{"compound": "PdAlTe4", "space_group": "C2/m", "method": "PET-OMAD-S (machine-learned potential)", "shear modulus (Hill average) [GPa]": 20.87, "Young's modulus (Hill average) [GPa]": 55.72, "Poisson's ratio (Hill average)": 0.335, "longitudinal speed of sound in a polycrystal [km/s]": 3.443, "transverse speed of sound in a polycrystal [km/s]": 1.716, "elastic Debye temperature [K]": 195.7}
{"compound": "CdLi2SSe2SiTe", "space_group": "Cm", "system": "+2.4% biaxial strain in the (001) plane, other dimensions held", "method": "DFT (PBEsol)", "static dielectric constant": 9.6}
{"compound": "Ba2O9Sn2SrTi", "space_group": "P-3m1", "method": "hybrid DFT (HSE06)", "computed band gap [eV]": 4.63}
{"compound": "Ge3Si4C7", "space_group": "R3m", "method": "DFT (PBEsol)", "volume [Å³/atom]": 11.0}
{"compound": "Au2Si", "space_group": "Fm-3m", "method": "r2SCAN+rVV10", "remark": "doubtful: it includes the strain energy of another functional's geometry", "formation energy [eV/atom]": 0.05}
{"compound": "F6HfTa", "space_group": "Fm-3m", "method": "vdW-DF3-opt2", "remark": "doubtful: a missing or small moment may come from starting with too little spin, or none", "lowest optical phonon at the zone centre (negative if imaginary) [cm⁻¹]": 76.23}
{"compound": "AgPt2Zn", "space_group": "P4/mmm", "method": "DFT (r2SCAN)", "resistivity from phonons at 300 K (in the basal plane) [μΩ cm]": 3.296, "resistivity from phonons at 300 K (along c) [μΩ cm]": 3.878, "electron-phonon coupling constant λ": 0.181, "electrons' mean free path at 300 K [nm]": 29.51}
{"compound": "HgN2", "space_group": "C2/m", "method": "DFT (PBEsol)", "mean electron effective mass [m_e]": 0.13}
{"compound": "Cl4I2InNa3", "space_group": "P-1", "system": "+3% biaxial strain in the (001) plane", "method": "DD-r2SCANH", "computed smallest direct gap [eV]": 4.713}
{"compound": "Cl2Pb2SiSr", "space_group": "C2/m", "method": "DFT (r2SCAN)", "remark": "doubtful: the cell and its end members may not have kept one structure", "energy of mixing from Sr3SiCl2 and Pb3SiCl2 in the Immm structure [meV/atom]": -171.3}
{"compound": "Be3SeTe3Zn", "space_group": "Pm", "system": "-2% biaxial strain in the (100) plane", "method": "PET-OMAD-S (machine-learned potential)", "energy relative to the unstrained cell [meV/atom]": 7.847, "mean in-plane stress, positive in tension [GPa]": -2.886}
{"compound": "Sc2SnZn2", "space_group": "Cmmm", "method": "hybrid DFT (HSE06)", "volume [Å³/atom]": 19.4}
{"compound": "Be4S3O", "space_group": "Amm2", "method": "r2SCAN+rVV10", "hole mass (harmonic mean over directions) [m_e]": 0.547}
{"compound": "Mg3Zn2O5", "space_group": "R-3m", "system": "at 4 GPa", "method": "DFT (r2SCAN)", "change in volume [%]": -2.114}
{"compound": "C3Ge3SiSn3", "space_group": "Cm", "method": "DFT (PBEsol)", "computed band gap [eV]": 0.00}
{"compound": "ordered Na0.5Li1.5BeS2", "space_group": "Cm", "method": "DFT (r2SCAN)", "density [g/cm³]": 2.003, "mean distance to the nearest neighbour [Å]": 2.287, "lattice constant a [Å]": 11.75, "lattice constant b [Å]": 5.328, "lattice constant c [Å]": 5.772, "β of the conventional cell [°]": 119.3}
{"compound": "Al3Cd3OS2Sb3", "space_group": "Cm", "method": "HISS", "energy of mixing from CdAlSbS and CdAlSbO in the R3m structure [meV/atom]": 2.396}
{"compound": "ordered Hf0.5Ti0.5O2", "space_group": "P21/m", "method": "DFT (PBEsol)", "volume [Å³/atom]": 18.4}
{"compound": "Ag2CdGeS4", "space_group": "I-4", "system": "+2.25% biaxial strain in the (001) plane, other dimensions held", "method": "SCAN", "computed smallest direct gap [eV]": 1.106, "experiment": "unstrained Ag2CdGeS4 (Pna21): band gap 2.32 eV (UV/vis/NIR diffuse reflectance)"}
{"compound": "ordered Cd0.25Zn0.75WSe4", "space_group": "P2", "method": "DFT (PBEsol)", "density [g/cm³]": 7.100, "mean distance to the nearest neighbour [Å]": 2.434, "lattice constant a [Å]": 8.305, "lattice constant b [Å]": 7.647, "lattice constant c [Å]": 8.522, "β of the conventional cell [°]": 94.36}
{"compound": "Co2GaY2", "space_group": "Immm", "method": "PBEsol+DMFT", "largest lasting moment of a d shell in the paramagnet [μB]": 0.234, "largest instantaneous moment of a d shell [μB]": 1.455, "mass enhancement of the quasiparticles": 1.342}
{"compound": "trigonal silver dicyanamide (AgC2N3)", "system": "+3% uniaxial strain along [1-100], other dimensions held", "method": "DFT (PBEsol)", "energy relative to the unstrained cell [meV/atom]": 0.444, "uniaxial stress, positive in tension [GPa]": 0.304}
{"compound": "CCa2I2N2", "space_group": "C2/m", "method": "DFT-LDA", "remark": "doubtful: it includes the strain energy of another functional's geometry", "formation energy [eV/atom]": -1.46}
{"compound": "OSb2TiZr", "space_group": "C2/m", "method": "hybrid DFT (HSE06)", "volume [Å³/atom]": 21.4}